DFT results

At the r2SCAN level, β-molybdenum disilicide (P6₂22, #180) shows a computed smallest valence-to-conduction band gap at the same k-point of 0.702 eV.
According to PBEsol, the (110) surface of Au3Cu (P4/mmm) (4.1 Å film) has an average nearest-neighbor distance of 2.663 Å, a geometric slab thickness excluding atomic radii of 2.030 Å and a shortest interatomic distance of 2.603 Å.
According to SevenNet-0+D3(BJ) (machine-learned potential), GaInSb2 (P3m1) has a ΔHf of 0.0 eV per atom.
According to SCAN, the (010) surface of PbZnO2 (P21/m) (16.5 Å film) (remark: doubtful: the cells may differ in a second way, such as a distortion that only some of them made, so their differences needn't come from the stated change) has an electron affinity of 3.1 eV.
At the PET-OMat-S (machine-learned potential) level, VNbZnCdO₇ (P1, #1) shows a ΘD (elastic) of 330.8 K.
According to PBE, Fe₂BaS₃ (Cmcm, #63) (remark: doubtful) has a length of lattice vector a of 8.754 Å, a cell parameter along the b axis of 10.72 Å, a c lattice constant of 5.178 Å, a calculated density of 4.719 g/cm³, an average nearest-neighbor distance of 2.351 Å and a shortest interatomic distance of 2.169 Å. Experimentally, it has a = 8.787, b = 11.225, c = 5.288 Å (orthorhombic ladder structure, 295 K, neutron powder diffraction, on the paper's own axes).
At the r2SCAN level, SnGaAg₅Cu (Amm2, #38) shows a density of electronic states g(E) within roughly 0.4 eV on either side of the Fermi level of 0.291 states/eV per atom and a mixing enthalpy with respect to P-6m2 Cu₆GaSn and P-6m2 Ag₆GaSn of 41.77 meV atom⁻¹.
According to PBEsol, Ni2GeSi (Pmc21) has a length of lattice vector a of 3.388 Å, a cell parameter along the b axis of 5.640 Å, a c lattice constant of 5.222 Å, a calculated density of 7.258 g/cm³, an average nearest-neighbor distance of 2.292 Å and a shortest interatomic distance of 2.268 Å.